Q: What does G0W0 from HSE06 give for beta-thorium chloride (start: HSE06)?
A: The lowest direct QP gap from one-shot GW starting from HSE06 is 7.07 eV and the minimum direct gap minus fundamental gap (G0W0 on HSE06) is 0.04 eV.

Q: What does r2SCAN+rVV10 give for orthorhombic BrNO2 (Pnma)?
A: The cell volume per atom is 18.8 Å³/atom.

Q: What does r2SCAN+U give for tetragonal Co4O8Rb3Sr (P-4)?
A: The ΔEf is -1.55 eV atom⁻¹.

Q: What does r²SCAN give for trigonal CN3Nb2ScTi (P3m1)?
A: The net spin moment is 0.00 Bohr magnetons per atom.

Q: What does the learned potential PET-OMATPES (at r2SCAN's structures) give for tetragonal Ni4P2W (P4_2/mnm)?
A: The formation energy predicted by a machine-learning potential is -0.343 eV atom⁻¹, the energy above the mixture or the other candidate (machine-learning potential) is 90 meV/atom and the pressure predicted by a machine-learning interatomic potential for the DFT-relaxed cell is -0.3 GPa.

Q: What does HSE give for hexagonal cobaltous oxide (P6_3/mmc)?
A: The cell volume per atom is 9.6 Å³/atom.
Experimentally, CoO (Fm-3m) has a volume of 9.71 Å³/atom (diffraction).

Q: What does r²SCAN give for tetragonal Co3NbPt4 (P4/mmm)?
A: The ΔEf is -0.35 eV atom⁻¹.

Task: estimate the r²SCAN result for monoclinic FeNiSi2 (P2_1) (no spin).
Answer: shear modulus μ 128 GPa and Young's modulus E 324 GPa

Q: What does r2SCAN+rVV10 give for monoclinic Eu3I3P (Cc)?
A: The net spin moment is 3.00 Bohr magnetons per atom.

Task: estimate the GGA-PBE result for Ba2ZrS4 (I4/mmm).
Answer: ΔEf -1.94 eV atom⁻¹

Q: What does r2SCANh give for orthorhombic CuLiS (Cmme)?
A: The cell volume per atom is 17.0 Å³/atom.

Task: estimate the GGA-PBEsol result for orthorhombic Ca4LaSbTe4 (Immm).
Answer: volumetric mass density 4.86 g/cc